{"compound": "trigonal Sn3Ge2Si", "space_group": "P3m1, #156", "method": "r2SCAN", "lattice constant a [Å]": 4.298, "lattice constant c [Å]": 21.29, "density [g/cm³]": 5.164, "mean distance to the nearest neighbour [Å]": 2.595}
{"compound": "antiperovskite Sc3InN", "space_group": "Pm-3m", "method": "r2SCAN", "lattice constant a [Å]": 4.463, "density [g/cm³]": 4.925, "mean distance to the nearest neighbour [Å]": 2.417, "shortest distance from Sc to its first shell of neighbours [Å]": 2.232, "longest distance from Sc to its first shell of neighbours [Å]": 2.232, "experiment": "a = 4.45 Å (powder)"}
{"compound": "tetragonal CuAlSiTe4", "space_group": "I-4, #82", "method": "HSE06", "lattice constant a [Å]": 6.087, "lattice constant c [Å]": 11.23, "density [g/cm³]": 5.021, "mean distance to the nearest neighbour [Å]": 2.552, "shortest distance from Si to its first shell of neighbours [Å]": 2.525, "longest distance from Si to its first shell of neighbours [Å]": 2.525, "experiment": "CuAlSiTe4 (tetragonal): density 4.86 g/cm³ (calculated from X-ray cell)"}
{"compound": "hexagonal Ti3IrCu2Al3", "space_group": "P-62m, #189", "system": "12 GPa", "method": "r2SCAN", "lattice constant a [Å]": 6.121, "lattice constant c [Å]": 3.900, "density [g/cm³]": 7.135, "mean distance to the nearest neighbour [Å]": 2.435, "mean distance from the Ti site to its 15 nearest neighbours [Å]": 2.896}
{"compound": "Y4C3", "space_group": "I-43d", "method": "HSE06", "lattice constant a [Å]": 7.855, "density [g/cm³]": 5.367, "mean distance to the nearest neighbour [Å]": 2.424, "shortest distance from Y to its first shell of neighbours [Å]": 2.424, "longest distance from Y to its first shell of neighbours [Å]": 2.424}
{"compound": "hexagonal SmAgPb", "space_group": "P63mc, #186", "method": "PBEsol", "lattice constant a [Å]": 4.888, "lattice constant c [Å]": 7.385, "density [g/cm³]": 10.11, "mean distance to the nearest neighbour [Å]": 2.982, "shortest distance from Pb to its first shell of neighbours [Å]": 2.861, "longest distance from Pb to its first shell of neighbours [Å]": 3.476}
{"compound": "hexagonal molybdenum mononitride (MoN)", "space_group": "P63/mmc, #194", "system": "+1.6% uniaxial deformation along [1-100]", "method": "r2SCAN", "lattice constant a [Å]": 2.878, "lattice constant c [Å]": 11.35, "density [g/cm³]": 9.064, "mean distance to the nearest neighbour [Å]": 2.157, "shortest distance from Mo to its first shell of neighbours [Å]": 2.138, "longest distance from Mo to its first shell of neighbours [Å]": 2.219, "experiment": "unstrained MoN (hexagonal): density 9.2 g/cm³ (298 K)"}
{"compound": "tetragonal Ti2Ag", "space_group": "I4/mmm, #139", "system": "-0.75% uniaxial deformation along [001]", "method": "r2SCAN", "lattice constant a [Å]": 2.951, "lattice constant c [Å]": 11.76, "density [g/cm³]": 6.605, "mean distance to the nearest neighbour [Å]": 2.826, "shortest distance from Ti to its first shell of neighbours [Å]": 2.790, "longest distance from Ti to its first shell of neighbours [Å]": 2.951, "experiment": "unstrained Ti2Ag (MoSi2 type (C11b), I4/mmm): a = 2.96, c = 11.85 Å (converted to the accepted unit cell)"}
{"compound": "CdSnSTe", "space_group": "I-4m2", "method": "r2SCAN", "lattice constant a [Å]": 5.979, "lattice constant c [Å]": 11.77, "density [g/cm³]": 6.168, "mean distance to the nearest neighbour [Å]": 2.810}
{"compound": "monoclinic ordered Sc0.75Al0.25N", "space_group": "P21/m, #11", "method": "r2SCAN", "lattice constant a [Å]": 5.402, "lattice constant b [Å]": 3.113, "lattice constant c [Å]": 10.32, "density [g/cm³]": 4.231, "mean distance to the nearest neighbour [Å]": 2.170, "β of the conventional cell [°]": 99.69}
{"compound": "α-arsenic tritelluride", "method": "r2SCAN+D3(BJ)", "lattice constant a [Å]": 14.56, "lattice constant b [Å]": 4.019, "lattice constant c [Å]": 9.953, "density [g/cm³]": 6.098, "mean distance to the nearest neighbour [Å]": 2.706, "β of the conventional cell [°]": 94.99, "experiment": "a = 14.337, b = 4.015, c = 9.887 Å (powder diffraction, on the paper's own axes), density 6.25 g/cm³ (monoclinic)"}
{"compound": "orthorhombic Co4Al3Ge", "space_group": "Pmmm, #47", "system": "-1% uniaxial deformation along [001]", "method": "PBEsol", "lattice constant a [Å]": 2.865, "lattice constant b [Å]": 3.995, "lattice constant c [Å]": 7.907, "density [g/cm³]": 7.144, "mean distance to the nearest neighbour [Å]": 2.419, "shortest distance from Al to its first shell of neighbours [Å]": 2.413}
{"compound": "tetragonal Sr2Pt4Si3", "space_group": "I-4m2, #119", "method": "r2SCAN", "lattice constant a [Å]": 4.178, "lattice constant c [Å]": 20.11, "density [g/cm³]": 9.838, "mean distance to the nearest neighbour [Å]": 2.604, "shortest distance from Si to its first shell of neighbours [Å]": 2.405, "longest distance from Si to its first shell of neighbours [Å]": 2.530}
{"compound": "orthorhombic NbMoCu3Al3", "space_group": "Pmm2, #25", "system": "-2.4% uniaxial deformation along [001]", "method": "r2SCAN", "lattice constant a [Å]": 3.839, "lattice constant b [Å]": 3.932, "lattice constant c [Å]": 7.484, "density [g/cm³]": 6.769, "mean distance to the nearest neighbour [Å]": 2.620, "shortest distance from Al to its first shell of neighbours [Å]": 2.570}
{"compound": "trigonal VSn4Te10", "space_group": "P-3m1, #164", "system": "-2% uniaxial deformation along [11-20]", "method": "rVV10", "lattice constant a [Å]": 4.288, "lattice constant c [Å]": 30.51, "density [g/cm³]": 6.287, "mean distance to the nearest neighbour [Å]": 2.995, "shortest distance from V to its first shell of neighbours [Å]": 2.824, "longest distance from V to its first shell of neighbours [Å]": 2.841}
{"compound": "orthorhombic Au3Cu", "space_group": "Pmmn, #59", "system": "+0.8% (001) biaxial strain", "method": "r2SCAN", "lattice constant a [Å]": 4.729, "lattice constant b [Å]": 5.638, "lattice constant c [Å]": 4.884, "density [g/cm³]": 16.69, "mean distance to the nearest neighbour [Å]": 2.788, "shortest distance from Cu to its first shell of neighbours [Å]": 2.806}
{"compound": "rhombohedral Al7Sb5As2", "space_group": "R3m, #160", "system": "+2% (0001) biaxial strain", "method": "r2SCAN", "lattice constant a [Å]": 4.358, "lattice constant c [Å]": 72.59, "density [g/cm³]": 3.954, "mean distance to the nearest neighbour [Å]": 2.609, "shortest distance from Sb to its first shell of neighbours [Å]": 2.671, "longest distance from Sb to its first shell of neighbours [Å]": 2.675}
{"compound": "Mg5RhAg", "space_group": "P4/mmm", "method": "r2SCAN", "lattice constant a [Å]": 4.568, "lattice constant c [Å]": 6.589, "density [g/cm³]": 4.014, "mean distance to the nearest neighbour [Å]": 2.763}
{"compound": "Fe5CoPt6", "space_group": "Immm", "method": "PBEsol", "lattice constant a [Å]": 3.790, "lattice constant b [Å]": 7.425, "lattice constant c [Å]": 11.39, "density [g/cm³]": 15.63, "mean distance to the nearest neighbour [Å]": 2.645}
{"compound": "monoclinic Y6Si2PTe3", "space_group": "C2/m, #12", "system": "+1% (001) biaxial strain", "method": "r2SCAN", "lattice constant a [Å]": 18.81, "lattice constant b [Å]": 4.243, "lattice constant c [Å]": 8.526, "density [g/cm³]": 5.077, "mean distance to the nearest neighbour [Å]": 2.937, "shortest distance from Si to its first shell of neighbours [Å]": 2.852}
{"compound": "rhombohedral Pb4SrTe5", "space_group": "R-3m, #166", "system": "+0.8% (0001) biaxial strain", "method": "r2SCAN", "lattice constant a [Å]": 4.687, "lattice constant c [Å]": 56.55, "density [g/cm³]": 7.197, "mean distance to the nearest neighbour [Å]": 3.292, "shortest distance from Sr to its first shell of neighbours [Å]": 3.343, "longest distance from Sr to its first shell of neighbours [Å]": 3.343}
{"compound": "triclinic C6H8N10O10", "space_group": "P-1, #2", "method": "HSE06+D3", "lattice constant a [Å]": 6.691, "lattice constant b [Å]": 6.747, "lattice constant c [Å]": 8.181, "density [g/cm³]": 1.842, "mean distance to the nearest neighbour [Å]": 1.202, "shortest distance from H to its first shell of neighbours [Å]": 1.021, "experiment": "a = 6.713, b = 6.77, c = 8.138 Å (173 K, X-ray diffraction, on the paper's own axes)"}
{"compound": "cubic Mg2RuH6", "space_group": "Fm-3m, #225", "system": "-2% uniaxial deformation along [111]", "method": "HSE06", "lattice constant a [Å]": 6.554, "density [g/cm³]": 3.675, "mean distance to the nearest neighbour [Å]": 1.807, "shortest distance from Ru to its first shell of neighbours [Å]": 1.667, "longest distance from Ru to its first shell of neighbours [Å]": 1.667, "mean transverse strain [%]": 0.470}
{"compound": "orthorhombic Nb3Mo2Ru", "space_group": "Cmmm, #65", "system": "-0.75% (001) biaxial strain", "method": "r2SCAN", "lattice constant a [Å]": 4.485, "lattice constant b [Å]": 13.49, "lattice constant c [Å]": 6.433, "density [g/cm³]": 9.758, "mean distance to the nearest neighbour [Å]": 2.754, "shortest distance from Ru to its first shell of neighbours [Å]": 2.754}
{"compound": "orthorhombic K4Cu2AsSb", "space_group": "Amm2, #38", "system": "-2% uniaxial deformation along [100]", "method": "HSE06", "lattice constant a [Å]": 6.050, "lattice constant b [Å]": 10.36, "lattice constant c [Å]": 7.830, "density [g/cm³]": 3.249, "mean distance to the nearest neighbour [Å]": 2.908, "shortest distance from Sb to its first shell of neighbours [Å]": 2.528}
{"compound": "hexagonal V3Nb3Ge2Si", "space_group": "P-62m, #189", "system": "AFM, alternating (0001) planes", "method": "r2SCAN", "lattice constant a [Å]": 6.803, "lattice constant c [Å]": 3.412, "density [g/cm³]": 7.346, "mean distance to the nearest neighbour [Å]": 2.546}
{"compound": "IrB2", "space_group": "Pmmn", "system": "at 10 GPa", "method": "r2SCAN", "lattice constant a [Å]": 3.102, "lattice constant b [Å]": 4.492, "lattice constant c [Å]": 3.992, "density [g/cm³]": 12.77, "mean distance to the nearest neighbour [Å]": 1.907, "shortest distance from Ir to its first shell of neighbours [Å]": 2.139}
{"compound": "orthorhombic Ag3Cu3Pt", "space_group": "Cmcm, #63", "system": "-0.5% (100) biaxial strain", "method": "r2SCAN", "lattice constant a [Å]": 3.985, "lattice constant b [Å]": 25.87, "lattice constant c [Å]": 3.935, "density [g/cm³]": 11.61, "mean distance to the nearest neighbour [Å]": 2.625, "shortest distance from Cu to its first shell of neighbours [Å]": 2.450}
{"compound": "orthorhombic YLu3Cu4C4", "space_group": "Fmm2, #42", "method": "r2SCAN", "lattice constant a [Å]": 7.432, "lattice constant b [Å]": 7.433, "lattice constant c [Å]": 13.07, "density [g/cm³]": 8.429, "mean distance to the nearest neighbour [Å]": 2.060}
{"compound": "trigonal LaGeTeO6", "space_group": "P312, #149", "method": "r2SCAN", "lattice constant a [Å]": 5.229, "lattice constant c [Å]": 5.209, "density [g/cm³]": 5.859, "mean distance to the nearest neighbour [Å]": 1.989}
{"compound": "ZrTaV2GeSi", "space_group": "Pm", "method": "r2SCAN", "lattice constant a [Å]": 7.154, "lattice constant b [Å]": 3.618, "lattice constant c [Å]": 7.257, "density [g/cm³]": 8.395, "mean distance to the nearest neighbour [Å]": 2.576, "β of the conventional cell [°]": 90.08}
{"compound": "monoclinic Au2CdSiS3Te", "space_group": "Cm, #8", "method": "PBEsol", "lattice constant a [Å]": 8.275, "lattice constant b [Å]": 8.114, "lattice constant c [Å]": 6.796, "density [g/cm³]": 6.910, "mean distance to the nearest neighbour [Å]": 2.319, "β of the conventional cell [°]": 127.0}